Sc2Sb (P4/nmm): calculated and measured properties

Lattice constant c: calculated: r²SCAN 7.81 Å | measured: 7.814 Å (293 K, diffraction); 7.79 Å (Cu2Sb type)
Lattice constant a: calculated: r²SCAN 4.219 Å | measured: 4.205 Å (Cu2Sb type); 4.211 Å (293 K, diffraction)
Volume: calculated: r²SCAN 23.24 Å³/atom; GGA-PBE 23.37 Å³/atom; BEEF-vdW 23.37 Å³/atom; GGA-PBEsol 22.4 Å³/atom; PET-MAD-S 1.6 (machine-learned potential) 23.3 Å³/atom; HSEsol 22.4 Å³/atom; optB86b-vdW 22.81 Å³/atom; r2SCAN+D3(BJ)+SOC 22.68 Å³/atom; r2SCAN+rVV10 23 Å³/atom; HSE 23.03 Å³/atom; PET-OMat-S (machine-learned potential) 23.42 Å³/atom; PET-OMAD-S (machine-learned potential) 22.37 Å³/atom; OFR2 22.75 Å³/atom | measured: 23.09 Å³/atom (293 K, diffraction)